1. GeSi₃ [Cmcm, orthorhombic]: HSE06@PBE theoretical bandgap 1.06 eV
2. YAuZn₄ (112̄0) surface [P6/mmm, hexagonal], d_slab = 8.8 Å: PET-OMAD-S (machine-learned potential) surface energy γ 1.13 J m⁻²
3. PtSn₄ (001) surface [Ccce, orthorhombic], d_slab = 9.8 Å: PBE work function Φ 4.31 eV [experiment: PtSn4 (orthorhombic PtSn4, Ccce): work function 4.7 eV (film, (010) face, photoemission secondary electron cut-off)]
4. HfZrS₄ [C2/m, monoclinic], sheet, 3 ML: PBE+D3(BJ) electron affinity (EA) 5.34 eV
5. Ge₂BiSbTe₅ (010) surface [Cm, monoclinic], d_slab = 9.1 Å: PBEsol ionization potential 4.51 eV
6. Al3N2P [Imm2], (100) surface, 6.7 Å film: MACE-MPA-0+D3(BJ) (machine-learned potential) surface energy γ 1.61 J m⁻²
7. B1 silver chloride (001) surface, d_slab = 8.2 Å: HSE03 theoretical bandgap 2.30 eV [experiment: bulk AgCl (Fm-3m): band gap 3.25 eV]
8. InBNSb [R3m, rhombohedral], C_N defect, 1 out of 7: PBEsol a-axis lattice constant 3.608 angstrom, c 18.19 angstrom, average distance from the impurity site to its closest neighbour 1.564 angstrom, lattice volume change on a per-atom basis 0.068 %